## strontium scandate (No. 227)
HSE06 results
lattice thermal conductivity along a at 300 K by the Boltzmann equation in HSE06: 8.10 W/(m K)
lattice thermal conductivity along b at 300 K by the Boltzmann equation in HSE06: 8.10 W/(m K)
lattice thermal conductivity along c at 300 K by the Boltzmann equation in HSE06: 8.10 W/(m K)
free path beyond which half of the heat is carried at 300 K by the Boltzmann equation in HSE06: 36.2 nm
mean lattice thermal conductivity with one isotope of each element at 300 K by the Boltzmann equation in HSE06: 8.12 W/(m K)
share of the heat-carrying phonons' scattering that is by four-phonon collisions at 300 K by the Boltzmann equation in HSE06: 3.7 %

## HgSiN2 (No. 33), (210)-oriented surface
r2SCAN results
remark: may be polar
surface energy: 1.4 J/m²

## Cu2InAlO4 (No. 164)
Boltzmann equation in r2SCAN results
share of the lattice thermal conductivity that is tunnelling between modes at 300 K by the Boltzmann equation in r2SCAN: 1.59 %
ratio of the best direction's lattice thermal conductivity to the worst's at 300 K by the Boltzmann equation in r2SCAN: 1.85
lattice thermal conductivity in its worst direction at 300 K by the Boltzmann equation in r2SCAN: 12.44 W/(m K)
mean width of the phonons, as a share of their frequency, at 300 K by the Boltzmann equation in r2SCAN: 2.09 %
mean lattice thermal conductivity at 300 K by the Boltzmann equation in r2SCAN: 15.95 W/(m K)

## AlTa2O6 (No. 136), gap: G0W0
MPB, on r2SCAN with the gap of VASP's G0W0 from r2SCAN results
shortest wavelength at which a waveguide's dispersion is anomalous: 1339 nm

## ordered ZnTe0.8Se0.2 (No. 156)
HSE06 results
calculated least direct gap: 1.51 eV

## LiCaAs (Pnma)
derived from AMSET without the carriers' screening of phonons (r2SCAN's bands fitted to HSE06's, with spin-orbit coupling), and from the phonons' Boltzmann equation (r2SCAN) results
peak figure of merit with holes at 900 K for the lattice scaled from 300 K: 0.29

## Ca2PbSnTe4 (No. 119)
r2SCAN+rVV10 results
density: 5.81 g/cm³
cohesive energy: 3.76 eV/atom

## YSe5 (Cmcm)
r2SCAN+rVV10 results
volume: 27 Å³ per atom

## MnWO4 (P2/c)
r2SCAN+U+rVV10 results
lowest optical vibration: 93 cm⁻¹

## CoRhS4 (P21/c)
time-dependent r2SCAN results
main peak of electron energy loss by TDDFT: 24.0 eV

## Ti2AlC MAX phase
phonons alone in r2SCAN, at 300 K results
mean free path of electrons at 300 K in r2SCAN: 15.7 nm

## In5As3S3 (No. 8)
HSE06 results
calculated band gap: 1.5 eV

## LaNiSi2 (No. 63), (111)-oriented surface, NSP calculation
PBEsol results
work function: 3.8 eV

## Ni3In4 (No. 12)
r2SCAN results
density: 8.43 g/cm³
energy above competing phases: 89 meV/atom
cohesive energy: 3.50 eV/atom
states at Fermi level: 0.48 per eV per atom

## indium(II) oxide (No. 139)
HSE06 results
calculated band gap: 1.7 eV

## Li2CuW2O8 (No. 2)
r2SCAN+U results
density: 6.85 g/cm³
energy above competing phases: -12 meV/atom

## LaOS (Cmce)
r2SCAN results
shear modulus: 43 GPa
Young's modulus: 111 GPa

## GeSiO4 (P3121), (01-12) surface
r2SCAN results
surface energy: 1.0 J/m²

## CoScTe (No. 216)
a photodiode's simulation (drift-diffusion, with HSE06's gap and carriers and r2SCAN+rVV10's spectrum) results
remark: for evenly absorbed light, since the calculation absorbs none
photodiode bandwidth: 9.74 GHz
saturation current density: 2022.5 A/cm²

## Hf3Cu4Si4 (No. 71)
r2SCAN results
volume: 15 Å³ per atom

## InGaSeS (No. 164)
a photodiode's simulation (drift-diffusion, with HSE06's gap and AMSET on r2SCAN's bands) results
photodiode bandwidth: 31.42 GHz
bandwidth-efficiency product: 21.67 GHz
saturation current density: 5905.2 A/cm²

## ThTa2O7 (C2/m)
r2SCAN results
volume: 12 Å³ per atom

## Ni2ZrAl (No. 225)
r2SCAN results
root-mean-square Fermi velocity: 3.80 10⁵ m/s
plasma frequency along a: 4.57 eV
plasma frequency along b: 4.57 eV
plasma frequency along c: 4.57 eV

## YBi3S6 (No. 148)
r2SCAN+rVV10 results
net magnetic moment: 0.0 μB per atom

## Lu2ZnS4 (No. 62)
r2SCAN results
net magnetic moment: 0.0 μB per atom

## YWB4 (No. 55)
r2SCAN results
depth of absorption at 30.4 nm by TDDFT: 19.1 nm
depth of absorption at 58.4 nm by TDDFT: 10.7 nm
reflectance at 30.4 nm by TDDFT: 1.32 %
reflectance at 58.4 nm by TDDFT: 18.91 %

## ordered Mg0.75Zn0.25Se (No. 215)
r2SCAN, harmonic results
highest phonon by r2SCAN: 339 cm⁻¹
lowest phonon among the waves that double the cell (negative if imaginary) by r2SCAN: 54 cm⁻¹
ratio of the lowest phonon gap's upper edge to its lower by r2SCAN (1 if there is no gap): 1.303

## Zr2AsSe (R3m), (01-15) surface
r2SCAN results
surface energy: 0.7 J/m²

## InGaAsP (No. 160), temperature: 600, bands: hse06, carriers: holes, doping: 19
strained cells' stresses (r2SCAN+rVV10) results
longitudinal modulus, as AMSET was given it: 122 GPa

## calcium magnesium nitride (No. 164)
DD-RSH-CAM results
calculated band gap: 3.7 eV
experimental value: band gap = 3.2 eV (trigonal P-3m1, powder, 300 K, diffuse reflectance)

## KSnAs (P63mc)
r2SCAN results
formation energy: -0.5 eV per atom

## HoScOs (No. 62)
r2SCAN results
density: 10.42 g/cm³
energy above competing phases: -5 meV/atom
states at Fermi level: 0.30 per eV per atom